Computed values

Experimentally, Cu2GeSe3 (Cc) has a formation enthalpy of -170 kJ/mol (at 298 K, by electromotive force measurements). PET-OMat-S (machine-learned potential) predicts that Cu2GeSe3 (P31m) has a ΔEf of -0.2 eV/atom.

r2SCAN predicts that CdP2 (Pna21) (-1.5% uniaxial strain along [010]) has an energy relative to the unstrained structure of 0.992 meV per atom and a uniaxial normal stress (compression negative) of -0.903 GPa.

RS-DDH predicts that RbLi₂OCl (P4/mmm) has a median optical excitation energy of 12.24 eV.

Measurements on Na3SbS4 (P-421c) find a volume of 23.39 Å³/atom (diffraction). r2SCAN predicts that Na₃SbS₄ (I4̄3m) has a mean atomic volume of 23 Å^3/atom.

PET-OMat-S (machine-learned potential) predicts that CdAl₄As₄S (R3m) has a mean atomic volume of 24 Å^3/atom.

PET-MAD-S 1.6 (machine-learned potential) predicts that ZrNbCGe (P3̄m1) has a single-crystal elastic constant C44 of 146.9 GPa, a Hill-averaged Poisson ratio of 0.267, a vL (polycrystal) of 6.222 km/s, a transverse sound velocity vt of the polycrystalline aggregate of 3.507 km/s and a Debye temperature from elastic constants of 467.7 K.

LDA predicts that InGa₅P₆ (P31m) (remark: doubtful: it includes the strain energy of another functional's geometry) has a ΔEf of -0.4 eV/atom.

In experiments on unstrained ZnS (2H, P63mc), the band gap is 3.91 eV (2 K, gap at Gamma). HSE06 gives wurtzite ZnS (P63mc) (-0.8% uniaxial strain along [11-20]) a computed minimum direct band gap of 3.284 eV.